Calculated properties

[DFT (LDA)] As₂CdRb₂Sr (P4̄m2): mean atomic volume = 31 Å³/atom
[Stillinger-Weber (force field)] hexagonal CdS, -0.5% strain applied along the [11̄00] axis: mean atomic volume = 25 Å³/atom [measured: unstrained CdS (P63mc): volume = 25.12 Å³/atom (diffraction)]
[DFT (LDA)] Ga3AlP2As2 (R3m): mean atomic volume = 21 Å³/atom
[MACE-MPA-0 (machine-learned potential)] Al₃BP₃Sb (P3m1): mean atomic volume = 20 Å³/atom
[HSEsol] KGaSnSeS3 (P1): mean atomic volume = 28 Å³/atom
[DFT-PBEsol] AlAsInSb (Pmm2): mean atomic volume = 28 Å³/atom
[HSE12] NPSc₂ (P4/mmm), external pressure of 3 GPa: mean atomic volume = 15 Å³/atom
[PET-OMAD-S (machine-learned potential)] VP (I41md): mean atomic volume = 13 Å³/atom [measured: VP (P63/mmc): volume = 13.62 Å³/atom (diffraction)]
[optB88-vdW] PtSe₂ (R3̄m), external pressure of 0.5 GPa: mean atomic volume = 23 Å³/atom [measured: PtSe2 (P-3m1) at ambient pressure: volume = 20.18 Å³/atom (diffraction)]
[DFT-PBEsol] K2YSbTe4 (P2/m): mean atomic volume = 35 Å³/atom
[DFT-HSE06] Ag₂Ca₃Mg (P4/mmm): mean atomic volume = 28 Å³/atom
[DFT-PBEsol] N₃Ru₅W (P3m1): mean atomic volume = 11 Å³/atom